DFT results

Crystal	Symmetry	Case	Theory	Result	experiment
tetragonal VMoO5	No. 85	-	DFT (PBEsol)	calculated Eg^dir 0.43 eV	band gap 1.6 eV (photoacoustic spectroscopy)
La3Si2	P4/mbm	-	BEEF-vdW	formation enthalpy -0.62 eV/atom	-
α-WC	-	-	vdW-DF2	length of lattice vector a 2.978 Å; unit cell dimension c 2.894 Å	a = 2.906, c = 2.836 Å (298 K, grains in Co-bonded hard alloy, nitrided, X-ray diffraction)
tetragonal Ba4Ga4SnSe12	No. 114	-	rev-vdW-DF2	formation enthalpy -1.20 eV/atom	-
scheelite SrWO4	I41/a	-	DFT (PBEsol)	εs 9.4	static permittivity 7.9 (ceramic, microwave frequency)
alpha-V2C	-	-	DFT (r2SCAN)	P-wave velocity 8.53 km/s; transverse elastic wave velocity 4.61 km/s; ΘD 692 K	VC0.5 (alloy, orthorhombic, Pbcn): Debye temperature 490 K (calorimetric)
D024 ZrPd3	P63/mmc	-	RPBE	length of lattice vector a 5.728 Å; unit cell dimension c 9.417 Å	a = 5.623, c = 9.254 Å (TiNi3 type)
cubic Laves phase CeAl2	-	-	rVV10	length of lattice vector a 7.973 Å	a = 8.06 Å (C15 (Cu2Mg type), diffraction)
alpha-TiPd	-	-	hybrid DFT (HSE06)	spin moment per Ti atom 0.60 Bohr magnetons	-
orthorhombic SrBi2Nb2O9	No. 36	r2SCAN-optimized structure	hybrid DFT (HSE06)	calculated Eg^dir 3.64 eV	band gap 3.43 eV (orthorhombic)
tetragonal PdSe	No. 135	-	PBE+D3	length of lattice vector a 11.636 Å; unit cell dimension c 7.003 Å	a = 11.565, c = 6.998 Å
cubic Ca3Fe2Si3O12	No. 230	-	r2SCANh	orientation-averaged shear modulus G 90.5 GPa; effective isotropic Young modulus Y 228 GPa; aggregate Poisson's ratio 0.261; stiffness matrix element C11 293 GPa; stiffness matrix element C12 92.6 GPa; stiffness matrix element C13 92.6 GPa	shear modulus 90 GPa (andradite garnet), C11 289 GPa (andradite, garnet, single crystal, 298 K, 96 mol% andradite), C12 92 GPa (andradite, garnet, single crystal, 298 K, 96 mol% andradite)